First-principles data

According to PBE, Lu6WO12 (#148) has a volume of 13.1 Å^3/atom. According to r2SCAN, Hf3Co8Ni12B6 (#225) has a volume of 10.2 Å^3/atom. According to PBE, EuNiO3 (#62) has a volume of 11.0 Å^3/atom. According to r2SCAN, ThNi8BeSi4 (Ima2) has a volume of 12.0 Å^3/atom. According to r2SCAN+rVV10, BaZnCl4 (#88) has a volume of 27.4 Å^3/atom. In the lab, BaZnCl4 (Pbcn) shows a volume of 28.37 Å³/atom (diffraction). According to r2SCAN+rVV10, UO3 (#63) has a volume of 14.3 Å^3/atom. Experiment gives UO3 (Pm-3m) a volume of 17.82 Å³/atom (diffraction). According to r2SCAN+rVV10, PdF4 (#43) has a volume of 12.0 Å^3/atom. Experimentally, PdF4 (Fdd2) has a volume of 12.57 Å³/atom (diffraction). According to PBE, Rb2Na2HgBi2 (#166) has a volume of 44.0 Å^3/atom.